First-principles data

| Crystal | Symmetry | System | Theory | Result | expt. |
|---|---|---|---|---|---|
| W2Ru5Ni | Amm2, No. 38 | -2% biaxial strain in the (001) plane | PET-MAD-S 1.6 (machine-learned potential) | strain energy per atom 17.66 meV per atom; ⟨σ∥⟩ (tension positive) -10.97 GPa | - |
| InGa2Se4 | P-42m, No. 111 | -1.2% biaxial strain in the (100) plane | DFT (PBEsol) | calculated energy gap 0.0 eV | - |
| ordered Sc0.25Ga0.5Al0.25N | Pm, No. 6 | at 6 GPa | PBE0 | calculated energy gap 5.0 eV | - |
| Ga2S2Te | I41md | -3% biaxial strain in the (110) plane | DFT (PBEsol) | V/N 24 A^3/atom | - |
| Pb3Mg2Se2Te3 | R3m, No. 160 | - | PET-OMat-S (machine-learned potential) | shear modulus (VRH average) 22.29 GPa; Hill-averaged Young's modulus 57.16 GPa; stiffness matrix element C11 69.45 GPa; stiffness matrix element C12 28.25 GPa; stiffness matrix element C13 32.51 GPa; stiffness matrix element C33 69.05 GPa | - |
| 1T-titanium(IV) telluride | P-3m1, No. 164 | +1% uniaxial strain along [11-20] | HSE06+D3(BJ) | V/N 25 A^3/atom | unstrained TiTe2 (P-3m1): volume = 26.76 Å³/atom (diffraction) |
| LiMnBi | P4/nmm, No. 129 | on the lattice of LiMnSb | DFT-LDA | mean density of states in a window of roughly ±0.2 eV centred on EF 0.795 states/eV per atom; spin polarization around the Fermi energy -33.58 %; largest atomic spin magnetic moment 3.361 μB; E_MAE (easy axis > 0) -0.031 meV per atom; Ku -0.237 MJ/m³; element-resolved orbital moment for the most magnetic element 0.097 μB | - |
| NbMo2S3Se3 | P3m1, No. 156 | -1% uniaxial strain along [1-100] | HSE06+D3(BJ) | mean density of states in a window of roughly ±0.2 eV centred on EF 0.208 states/eV per atom | - |